## Ti2Os (P-3m1)
WC results
magnetic moment: 0.29 μB/atom

## ZrWFe2 (P4/mmm, #123)
r²SCAN+SOC results
magnetic moment: 0.58 μB/atom

## MnCo2Sn (Fm-3m, #225), -3% uniaxial deformation along [110]
PBEsol+SOC results
magnetic moment: 1.25 μB/atom
experiment: unstrained MnCo2Sn (Fm-3m): saturation moment per atom 1.27 μB (saturation magnetisation)

## vacancy-ordered double perovskite Cs2RuBr6
r²SCAN results
magnetic moment: 0.22 μB/atom

## RbVCl3 (P63/mmc, #194), fixed CsVCl3 cell
HSE06 results
magnetic moment: 0.60 μB/atom

## AgMn2InTe4 (I-42m, #121)
MS0 results
magnetic moment: 0.00 μB/atom

## TiCo3 (R-3m, #166)
GGA-PBEsol results
magnetic moment: 0.14 μB/atom

## CsOsF6 (R-3m, #166), +3.6% [1-100]/[11-20] shear strain
HSE12s results
magnetic moment: 0.38 μB/atom

## Ge2MnSe4 (R-3m), at 1 GPa
r²SCAN results
magnetic moment: 0.52 μB/atom

## BaLaRuO4 (I4mm)
r²SCAN results
magnetic moment: 0.14 μB/atom

## WVTe4 (P-6m2, #187)
PBEsol+SOC results
magnetic moment: 0.15 μB/atom

## FeBe3 (P4/mmm, #123)
r²SCAN+SOC results
remark: not the ground state
magnetic moment: 0.00 μB/atom

## CoPdCu2N (P4/mmm), -4.5% biaxial strain in the (001) plane, other dimensions held
r²SCAN+SOC results
magnetic moment: 0.33 μB/atom

## Mg2Sc2MoWO8 (C2/m, #12), ε = +1.5% along [010], all other strain components zero
GGA-PBEsol results
remark: not the ground state
magnetic moment: 0.00 μB/atom

## Ti3ReAu2 (P4/mmm)
LDA results
magnetic moment: 0.00 μB/atom

## VPt2Se4Te2 (C2/m, #12)
rVV10 results
magnetic moment: 0.17 μB/atom